First-principles data

Compound	Space group	System	Functional	Remark	Result	observed
Hg2SeTe	I-42d	(110) surface, 6.7 Å film	hybrid DFT (HSE06)	-	calculated E_g 1.4 eV	-
InSn3	P6_3/mmc	(0001) face, 5.5 Å thin film	optPBE-vdW	doubtful: it includes the strain energy of another functional's geometry	surface formation energy 0.3 J m⁻²	-
TmSeO3Cl	Pnma	(010) face, 6.9 Å thin film	HISS	-	ionization potential (IP) 8.8 eV	-
Ta3NbSe8	P-3m1	-	rVV10	-	DOS near E_F (about ±0.4 eV) 0.545 states/eV per atom; mixing enthalpy with respect to P-3m1 TaSe2 and P-3m1 NbSe2 -1.739 meV/atom	-
Sr3CaAl8	Cm	neutral Al vacancy (site 2 of 4), 36-atom cell, from the pure elements	r2SCAN+SOC	doubtful: it includes the strain energy of another functional's geometry	E_form 1.2 eV	-
Y6Rh5Ga	C2/m	neutral C interstitial, 24-atom cell, from the pure elements	vdW-DF	doubtful: it includes the strain energy of another functional's geometry	E_form 0.9 eV	-
IrCo3Ni2	P3m1	-	DFT-PBEsol	-	S-wave velocity of the polycrystalline material 3.162 km/s; elastic-constant Debye temperature T_D 468.1 K	-
Sn3CdTe4	Cmmm	-	PET-OMAD-S (machine-learned potential)	-	shear modulus (VRH average) 19.48 GPa; polycrystalline Young's modulus (Hill) 50.84 GPa; polycrystalline Poisson's ratio ν (Hill average) 0.305; polycrystalline longitudinal sound velocity 3.191 km/s; S-wave velocity of the polycrystalline material 1.691 km/s; elastic-constant Debye temperature T_D 181.5 K	-
KBiSe2	R3m	-	DFT-PBEsol	-	calculated min. direct gap 1.369 eV	KBiSe2 (alloy, Fm-3m): band gap 0.84 eV (diffuse reflectance)
Ta3VPd4	I4mm	-	PET-OMat-S (machine-learned potential)	-	shear modulus (VRH average) 48.38 GPa; polycrystalline Young's modulus (Hill) 133.7 GPa; maximum phonon frequency at Γ (simulation cell) 215.3 1/cm; mixing enthalpy with respect to P4/nmm TaPd and P4/nmm VPd 12.36 meV/atom; polycrystalline Poisson's ratio ν (Hill average) 0.382; polycrystalline longitudinal sound velocity 4.399 km/s	-
Sc2V2Ge2N	I4/mmm	v_{Ge}^{×} defect, supercell size: 35 atoms	DFT (r2SCAN)	-	DOS near E_F (about ±0.4 eV) 0.618 states/eV per atom	-
Hg2Zn8S2Te5Se3	C2	-	vdW-DF2	-	calculated E_g 0.5 eV	-
Ca2Pt2Pd2P3	I-4m2	-	DFT-PBEsol	without LO-TO splitting	highest phonon wavenumber at q = 0 (without LO–TO splitting) 411 1/cm	-
Cd4Zn2S3Te3	P1	V_{S}^{×} defect (next to 3 Cd and 1 Zn), 24-atom supercell, elemental reference states	DFT (r2SCAN)	-	E_form 3.3 eV	-
purple plague (gold dialuminide)	-	Ag_{Al} defect, 1-in-32 replacement	DFT-PBEsol	doubtful	energy of substitution 1.0 eV	-
W2Al5	P4/mbm	neutral Al-on-W antisite, 42-atom cell	DFT (r2SCAN)	-	DOS near E_F (about ±0.4 eV) 0.348 states/eV per atom	-
AlGa	Amm2	Cd_{Al} defect (next to 8 Al and 2 Ga), 1-in-15 replacement	DFT (r2SCAN)	-	energy of substitution 0.4 eV	-
Fe4Pt3Pd2	C2/m	(001) face, 15.3 Å thin film	vdW-DF-C09	-	magnetic moment per atom 1.6 μB/atom	-
Pt5SiBi	P4/mmm	Pt_{Bi}^{×} defect, 28-atom supercell, elemental reference states	r2SCAN+SOC	doubtful: it includes the strain energy of another functional's geometry	E_form -0.3 eV	-
Mn3Co4Ga	I4/mmm	(100) face, 9.9 Å thin film	DFT (r2SCAN)	-	mean nearest-neighbor separation 2.433 Å; z_max − z_min of the slab's atomic positions 8.226 Å; minimum interatomic distance 2.398 Å	-
Zr2Nb3MoN6	Amm2	-	DFT (r2SCAN)	-	DOS near E_F (about ±0.4 eV) 0.331 states/eV per atom	-
CsRbSb2S4	C2	(100) face, 11.8 Å thin film	HSEsol	-	electron affinity 2.6 eV	-
theta-CuGa2	-	Ni_{Cu} defect, 1-in-8 replacement	OFR2	doubtful: it includes the strain energy of another functional's geometry	energy of substitution -0.7 eV	-
VCo7	P-6m2	Pt_{Co} defect (site 2 of 3), 1-in-21 replacement	r2SCAN+rVV10	doubtful	energy of substitution -0.6 eV	-
In2TaNbN4	P-6m2	neutral In vacancy, 32-atom cell	DFT-PBEsol	-	DOS near E_F (about ±0.4 eV) 0.303 states/eV per atom	-
RuPt2CuAl8	P422	-	hybrid DFT (HSE06)	doubtful: the cells may differ in a second way, such as a distortion that only some of them made, so their differences needn't come from the stated change	DOS near E_F (about ±0.4 eV) 0.361 states/eV per atom	-
Rb2NaRhF6	Fm-3m	(110) face, 9.0 Å thin film	N12	-	electron affinity 3.5 eV	-
PtPdCuSn	I-4m2	Ag_{Pt} defect, 1-in-8 replacement	DFT-PBEsol	-	DOS near E_F (about ±0.4 eV) 0.381 states/eV per atom	-
Hf3IrAu2Al3	P-62m	(10-10) face, 11.6 Å thin film	hybrid DFT (HSE06)	-	DOS near E_F (about ±0.2 eV) 0.331 states/eV per atom	-
aluminium orthovanadate	Cmcm	-	DFT (r2SCAN)	-	average volume per atom 11 Å³ per atom	-
Fe5Ga3	Cmmm	-	SevenNet-l3i5 (machine-learned potential)	-	average volume per atom 12 Å³ per atom	-
SrAgTaS4	P2_1/m	-	GAM	doubtful	m_e* 1.94 m0	-